First-principles data

We ran PET-OMat-S+D3(BJ) (machine-learned potential) on AgCs5As2 [R-3m] and found that its shear modulus (Hill average) is 6.29 GPa, its Young's modulus (Hill average) is 16.56 GPa, its elastic constant C11 is 26.82 GPa, its elastic constant C12 is 14.00 GPa, its elastic constant C13 is 4.80 GPa and its elastic constant C33 is 34.58 GPa.
We ran DFT (r2SCAN) on GaIn2BNP3 [P1] (-2% (010) biaxial strain) and found that its volume is 17.1 Å³/atom.
We ran SevenNet-l3i5 (machine-learned potential) on PbTa3 [I-42m] (-1.5% (110) biaxial strain) and found that its energy relative to the unstrained cell is -2.257 meV/atom and its mean in-plane stress, positive in tension is -1.110 GPa.
We ran hybrid DFT (HSE06) on Ba3BiAs4 [Immm] and found that its volume is 33.7 Å³/atom.
When TiFe3 [Pm-3m] is calculated with r2SCAN+SOC (remark: doubtful), the magnetic moment is 1.43 μB/atom.
When Sb2AsS2 [C2/m] (+1.5% (100) biaxial strain) is calculated with DFT (LDA), the volume is 23.3 Å³/atom. Experiment gives unstrained Sb2AsS2 (C2/m) a volume of 24.04 Å³/atom (diffraction).
When Cs3SO4H [P-43m] is calculated with SevenNet-l3i5 (machine-learned potential) (remark: without LO-TO splitting), the highest zone-center phonon is 1006 cm-1.
When In3Al4P4Bi3 [R3m] is calculated with DFT (r2SCAN), the density of states within about 0.4 eV of the Fermi level is 0.256 states/eV per atom.
We ran M08-SO on krypton [Fm-3m] (at p = 4 GPa) and found that its theoretical smallest direct gap is 10.68 eV. In the lab, Kr (solid, Fm-3m) at ambient pressure shows a band gap of 11.62 eV (4.2 K, exciton absorption series limit).
When cubic perovskite NbBaO3 (+0.5% (111) biaxial strain) is calculated with PBEsol+DMFT, the largest lasting moment of a d shell in the paramagnet is 0.200 μB, the largest instantaneous moment of a d shell is 1.489 μB and the mass enhancement of the quasiparticles is 1.246.
When SnGe4S3Te2 [R3m] (under biaxial strain of +2.4% in the (0001) plane, other dimensions fixed) is calculated with PET-OMAD-S (machine-learned potential), the energy relative to the unstrained cell is 9.161 meV/atom and the mean in-plane stress, positive in tension is 2.552 GPa.
We ran DFT (r2SCAN) on In2GeS [Pmn21] (at p = 1.5 GPa) and found that its lattice constant a is 4.382 Å, its lattice constant b is 8.524 Å, its lattice constant c is 5.810 Å, its density is 5.116 g/cm³, its mean distance to the nearest neighbour is 2.574 Å and its shortest distance from S to its first shell of neighbours is 2.597 Å.
We ran DFT-PBEsol on ZnHgCd4Te6 [P3m1] (uniaxial [0001] strain of +3%, laterally clamped) and found that its energy relative to the unstrained cell is 6.435 meV/atom and its uniaxial stress, positive in tension is 2.171 GPa.
We ran rVV10 on Ge2Sn3ZnO6 [P4mm] (at p = 0.5 GPa) and found that its volume is 16.6 Å³/atom.
We ran LDA+U+SOC on Gd2BiO2 [I4/mmm] (-2% biaxial strain in the (001) plane) and found that its density of states within about 0.2 eV of the Fermi level is 0.129 states/eV per atom, its largest spin moment on one atom is 6.818 μB and its largest orbital moment on one atom, in size is 0.014 μB.
We ran DFT (r2SCAN) on Sn4SO7 [R3] ([0001], [1-100] shear strain component = +3%) and found that its theoretical band gap is 0.67 eV.